{"formula": "NaSrCa2Nb4O12", "sg": "Pmmn", "xc": "DFT (r2SCAN)", "shear modulus G [GPa]": 91, "elastic modulus [GPa]": 232}
{"formula": "Ti3BeB5", "sg": "P-62m", "xc": "DFT (PBEsol)", "electrical resistivity at 300 K [uOhm cm]": 7.5}
{"formula": "GaSiO2N", "sg": "C2/m", "xc": "DFT (r2SCAN)", "formation enthalpy [eV atom⁻¹]": -1.85}
{"formula": "TbGaAl", "sg": "P-6m2", "xc": "DFT (r2SCAN)", "phonon contribution to the resistivity at T = 300 K along the best-conducting axis [uOhm cm]": 24.60, "resistivity anisotropy ρ_max/ρ_min": 1.09, "phonon-limited resistivity at 77 K from the Ziman formula (r2SCAN) [uOhm cm]": 4.87, "phonon-limited temperature coefficient of resistivity α (r2SCAN, 300 K) [% per K]": 0.353, "Drude momentum relaxation time at T = 300 K calculated with r²SCAN [fs]": 8.4, "plasma energy ħω_p (r2SCAN) [eV]": 4.80}
{"formula": "Ba2SrMgTe2S3", "sg": "P21/m", "case": "(10-1) surface", "xc": "r2SCAN+rVV10", "surface energy [J m-2]": 0.41}
{"formula": "NaInTe2", "sg": "I4/mcm", "xc": "hybrid DFT (HSE06)", "calculated bandgap [eV]": 1.34}
{"formula": "Au5HgSi", "sg": "P4/mmm", "xc": "DFT (r2SCAN)", "net spin moment [Bohr magnetons per atom]": 0.00}
{"formula": "SrSi2O5", "sg": "Pnma", "xc": "r2SCAN+rVV10", "theoretical density [g/cc]": 3.43, "decomposition energy ΔEd (compound minus competing phases) [meV atom⁻¹]": 21, "cohesion energy [eV atom⁻¹]": 6.40}
{"formula": "Ba3SrNb2O9", "sg": "P321", "case": "temperature: 600", "xc": "Boltzmann equation in PET-MAD, on a structure that the potential relaxed and DFT didn't", "mode-averaged relative phonon linewidth ⟨Γ/ω⟩ (MLFF + BTE, 600 K) [%]": 9.24}
{"formula": "Ag2ZnSnTe4", "sg": "I-4", "case": "temperature: 600, bands: hse06, carriers: holes, doping: 19", "xc": "r2SCAN's bands fitted to HSE06's (with spin-orbit coupling)", "SOC-included HSE06 gap of the input bands [eV]": 0.66}
{"formula": "Mo4SiO8", "sg": "F-43m", "case": "gap: own, wavelength: 589, thickness: 500", "xc": "r2SCAN with independent particles and r2SCANh's gap", "spread in the absorption edge across light polarizations [eV]": 0.00, "abs. coeff. (589 nm) [per μm]": 0.00, "photovoltaic efficiency limit for an absorber thickness of 500 nm [%]": 16.4, "ε∞ (IPA)": 8.98}
{"formula": "Nb2PdTe6", "sg": "C2/m", "case": "(20-1) surface", "xc": "r2SCAN+rVV10", "surface energy [J m-2]": 0.20}
{"formula": "Lu5Y5Ni4Pt4Au2Sn2Bi4Sb4", "sg": "I-4", "xc": "DFT (r2SCAN)", "K0 [GPa]": 96}
{"formula": "TiWO4", "sg": "Cmcm", "xc": "r2SCAN+rVV10", "theoretical density [g/cc]": 7.67, "decomposition energy ΔEd (compound minus competing phases) [meV atom⁻¹]": 28, "cohesion energy [eV atom⁻¹]": 6.85, "D(EF) [per eV per atom]": 0.34}
{"formula": "Co4Be3Si", "sg": "Im-3m", "case": "spin-orbit: if heavy", "xc": "DFT (r2SCAN)", "ρph(300 K) along the best-conducting direction (r2SCAN, SOC-corrected where applicable) [uOhm cm]": 4.00, "ρ_max/ρ_min over directions (r2SCAN, SOC-corrected where applicable)": 1.00, "r2SCAN Ziman electron-phonon resistivity at 77 K, SOC-corrected where applicable [uOhm cm]": 0.29, "temperature coefficient of the phonon-limited resistivity at 300 K (r2SCAN, with any spin-orbit correction) [% per K]": 0.432, "τ_Drude (300 K, r2SCAN, SOC-corrected where applicable) [fs]": 39.1, "plasma frequency (r2SCAN, with any SOC correction) [eV]": 5.59}
{"formula": "chalcopyrite magnesium silicon phosphide", "experimental value": "band gap = 2.03 eV (chalcopyrite, 298 K, pseudodirect, E perpendicular to c, photoconductivity)", "xc": "TASK", "calculated bandgap [eV]": 2.16}
{"formula": "BeTe (beryllium telluride)", "sg": "P63mc", "experimental value": "BeTe (F-43m): smallest direct gap = 4.1 eV (298 K)", "xc": "r2SCAN+rVV10", "calculated lowest direct bandgap [eV]": 3.35}
{"formula": "InGa2Al2Sb5", "sg": "C2", "case": "(110) surface", "xc": "DFT (r2SCAN)", "surface energy [J m-2]": 0.62}
{"formula": "Be2ScSbO6", "sg": "R-3", "xc": "DFT (r2SCAN)", "theoretical density [g/cc]": 4.68, "decomposition energy ΔEd (compound minus competing phases) [meV atom⁻¹]": 74, "cohesion energy [eV atom⁻¹]": 5.77}
{"formula": "Ti3Ru2RhSiP2", "sg": "Amm2", "case": "spin-orbit: if heavy", "xc": "linear response in r2SCAN", "λe-ph": 0.66}
{"formula": "Mo8BS16Cl3", "sg": "R32", "xc": "hybrid DFT (HSE06)", "calculated bandgap [eV]": 1.69}
{"formula": "YVO4", "sg": "I41/amd", "experimental value": "volume = 13.28 Å³/atom (diffraction)", "xc": "r2SCAN+U", "average volume per atom [Å^3/atom]": 13.3}
{"formula": "Be2ClF7", "sg": "Cc", "xc": "r2SCAN+rVV10", "K0 [GPa]": 20}
{"formula": "NiMn(BO3)2", "sg": "R-3", "case": "temperature: 300", "xc": "hybrid DFT (HSE06)", "remark": "without scattering by spins", "κph at 300 K along the most thermally conductive direction, from the BTE at the HSE06 level [W/m-K]": 24.44, "κL,avg (300 K, isotopically pure, BTE, HSE06) [W/m-K]": 22.54, "lattice thermal conductivity along the a axis at 300 K from the Boltzmann transport equation with HSE06 [W/m-K]": 24.44, "lattice contribution to the thermal conductivity along b at 300 K (Boltzmann transport, HSE06 hybrid functional) [W/m-K]": 24.44, "component of the lattice thermal conductivity tensor along c at 300 K (DFT-HSE06, BTE) [W/m-K]": 17.26}
{"formula": "ScTiRu2", "sg": "P4/mmm", "case": "(210) surface", "xc": "DFT (PBEsol)", "surface energy [J m-2]": 2.65}
{"formula": "LiBe2InTe4", "sg": "I-4", "xc": "MPB, on r2SCAN+rVV10 with the gap of HSE06", "min. wavelength for anomalous dispersion (negative β2) in a waveguide [nm]": 846}
{"formula": "Pt2GaSbS2", "sg": "P21", "case": "wavelength: 248", "xc": "HSE06 with independent particles", "α_HSE06(248 nm) [per μm]": 115.14, "ion-clamped IPA dielectric constant computed on HSE06 bands": 14.90}
{"formula": "BiCoMnO5", "sg": "Pbam", "xc": "r2SCAN+U", "average volume per atom [Å^3/atom]": 11.4}
{"formula": "MgNb6O16", "sg": "Pm", "xc": "DFT (r2SCAN)", "average volume per atom [Å^3/atom]": 11.8}
{"formula": "Al20Si4P15", "sg": "Pmma", "case": "wavelength: 555, thickness: 200", "xc": "DFT (PBEsol)", "smallest principal plasma frequency ħω_p [eV]": 0.01, "ratio of the second-largest to the largest principal plasma energy": 0.91, "reflectance (555 nm) [%]": 33, "plasmonic quality factor −ε1/ε2 at 555 nm": 0.00, "perceptual lightness L*": 63, "a* (+ red, − green)": -1}
{"formula": "BeCl2", "sg": "I41/acd", "experimental value": "volume = 21.09 Å³/atom (diffraction)", "xc": "r2SCAN+rVV10", "average volume per atom [Å^3/atom]": 20.6}
{"formula": "MoReB", "sg": "Fmmm", "xc": "DFT (r2SCAN)", "theoretical density [g/cc]": 13.77, "decomposition energy ΔEd (compound minus competing phases) [meV atom⁻¹]": 53, "cohesion energy [eV atom⁻¹]": 6.76, "D(EF) [per eV per atom]": 0.56}